Simulation summary

With PBE, we obtain for neutral Li_i in TiPtSi [F-43m, cubic] (supercell size: 24 atoms) (remark: doubtful) a net spin moment of the cell of 0.353 μB and a largest spin moment on one atom of 0.044 μB.

Calculations on neutral V_Se (site 4 of 4) in Sn3S2Se4 [P3m1, trigonal] (36-site supercell, all Δμ = 0 relative to the elemental phases) with PBE+D3(BJ) (remark: doubtful) yield a defect formation energy of 1.3 eV.

With r2SCAN, we obtain for Cu substituting for Ru in ReRuB4 [P-6m2] (1 in 4) a lattice constant a of 2.908 Å, a lattice constant c of 7.340 Å, a mean distance from the doped site to its 8 nearest neighbours of 2.217 Å and a change in volume per atom of -0.291 %.

With PBE, we obtain for Sc5AlN6 [C2/m] a shortest distance between two atoms of 2.168 Å.

With AM05, we obtain for the (11-20) surface of AgInGe2O6 [R-3] (5.2 Å film) (remark: doubtful: it includes the strain energy of another functional's geometry) a surface energy of 0.6 J/m².

When bulk GaN (2H, P63mc) is measured, the band gap is 3.4 eV. Calculations on the (10-10) surface of wurtzite GaN [P63mc] (5.6 Å film) with HSE06@PBE yield a computed smallest direct gap of 3.086 eV.

With PBE, we obtain for a (0001) slab of Co (thickness ≈ 14 Å, Rh substituted for the outermost Co) a work function of 5.2 eV.

With PBEsol, we obtain for the (100) surface of GeSi5 [Imm2, orthorhombic] (3.9 Å thick hydrogen-passivated film) a distance between the film's outermost nuclei other than H of 1.935 Å and a shortest distance between two atoms other than H of 2.342 Å.

Calculations on I_Te (next to 3 Sc) in ScSbSeTe2 [R3m, rhombohedral] (1 of 14 replaced) with LDA (remark: doubtful: it includes the strain energy of another functional's geometry) yield a substitution energy of -0.6 eV.

With PBEsol, we obtain for a neutral H vacancy (2-fold site) in K2PdH4 [I4/mmm] (35-atom cell) a density of states within about 0.4 eV of the Fermi level of 0.190 states/eV per atom.

With revTPSS, we obtain for InGaAl4N6 [Cm, monoclinic] a computed widest gap near the Fermi level of 2.214 eV and a computed gap between filled and empty levels of 2.214 eV.

With SCAN, we obtain for the (11-20) surface of In2AlP2As [P3m1] (6.1 Å film) (remark: doubtful: it includes the strain energy of another functional's geometry) a surface energy of 0.8 J/m².

With WC, we obtain for Sc3GaO6 [R3, rhombohedral] a computed band gap of 4.3 eV.

With optB88-vdW, we obtain for a 2D sheet of AlCl3 [C2/m, monoclinic] (3L) a cleavage energy of 0.3 J/m².

Experimentally, unstrained K2PdCl4 (P4/mmm) has an optical gap of 1.83 eV (single crystal, 8 K, optical absorption). Calculations on K2PdCl4 [P4/mmm, tetragonal] ((001) biaxial strain, ε_∥ = +0.75%) with HSEsol (remark: doubtful) yield a computed widest gap near the Fermi level of 3.179 eV.

Calculations on neutral O_i in InGa4AlN6 [Cm, monoclinic] (supercell size: 36 atoms) with HSE06@PBE yield a computed widest gap near the Fermi level of 2.603 eV and a computed gap between filled and empty levels of 2.603 eV.

With MS2, we obtain for a sheet of PbZnSe2 [R3m] (4 layers) an electron affinity of 4.7 eV.

With optB88-vdW, we obtain for monteponite (CdO) a computed gap between filled and empty levels of 0.000 eV.

Calculations on a neutral Ge-on-Si antisite (site 2 of 10) in Ge2Si5 [Cm] (42-atom cell, Ge-rich) with LDA (remark: doubtful: it includes the strain energy of another functional's geometry) yield a defect formation energy of 0.0 eV.

Calculations on a 2D sheet of BiSbSeTe2 [P2/m, monoclinic] (2L) with PBE+D3(BJ) yield a mean electron mass of 0.08 electron masses.

With r²SCAN+rVV10, we obtain for the (11-20) surface of ferroelectric LiNbO3 [R3c, rhombohedral] (t_film = 10.3 Å) a surface energy of 1.4 J/m².

With r2SCAN, we obtain for the (110) surface of B2 CoTi [Pm-3m, cubic] (t_film = 8.4 Å) (remark: doubtful) a density of states within about 0.2 eV of the Fermi level of 0.564 states/eV per atom, a spin polarisation near the Fermi level of 25.24 % and a largest spin moment on one atom of 1.295 μB.

With PBE, we obtain for TiVO4 [Cmmm, orthorhombic] a density of states within about 0.4 eV of the Fermi level of 0.433 states/eV per atom, a spin polarisation near the Fermi level of 92.90 % and a largest spin moment on one atom of 0.953 μB.

With LDA, we obtain for ordered Sc0.5Al0.25In0.25N [Pmm2, orthorhombic] (remark: doubtful) a hole mass (harmonic mean over directions) of 0.569 m_e.